Calculated properties

DFT-PBEsol predicts that GeIrP (Pmn2_1) has an atomic volume of 16 Å^3/atom.

PET-MAD-S 1.6 (machine-learned potential) predicts that In4AlN5 (Cm) has an atomic volume of 14 Å^3/atom.

DFT-r2SCAN predicts that AgInSe2O8 (C2/m) has an atomic volume of 15 Å^3/atom.

PET-OMAD-S (machine-learned potential) gives GeRh2Ti (I4/mmm) an atomic volume of 14 Å^3/atom.

DFT-r2SCAN gives Ge4MoTi (F222) an atomic volume of 15 Å^3/atom.

DFT-r2SCAN gives Au2Sn (I4/mmm) an atomic volume of 20 Å^3/atom.

DFT-r2SCAN gives Mg2SiO4 (magnesium orthosilicate) (Fddd) an atomic volume of 10 Å^3/atom. Experimentally, Mg2SiO4 (Pnma) has a volume of 10.31 Å³/atom (77 K, diffraction).

EAM (force field) predicts that Ag5Al4 (I4/mmm) has an atomic volume of 17 Å^3/atom.

PET-OMat-S (machine-learned potential) gives Ge2LaMgRh (I-4m2) an atomic volume of 20 Å^3/atom.

DFT-r2SCAN gives α-Ga2O3 (R-3c) an atomic volume of 10 Å^3/atom. In experiments on Ga2O3 (C2/m), the volume is 10.44 Å³/atom (273 K, diffraction).

PET-OMAD-S (machine-learned potential) gives TiW2 (I4/mmm) an atomic volume of 16 Å^3/atom.

DFT-PBEsol predicts that Sc4TaP3N2 (Imm2) has an atomic volume of 15 Å^3/atom.

SevenNet-l3i5 (machine-learned potential) gives CoFe8Pt2Rh (C2/m) an atomic volume of 13 Å^3/atom.

DFT-PBEsol gives Cd3Cu2Ga2HgSe8 (C2) an atomic volume of 25 Å^3/atom.

DFT-HSE06 gives BeCdO2 (I-42d) an atomic volume of 10 Å^3/atom.

DFT-PBEsol gives MoPbO4 (I41md) an atomic volume of 14 Å^3/atom. As measured, MoPbO4 (I41/a) has a volume of 14.90 Å³/atom (diffraction).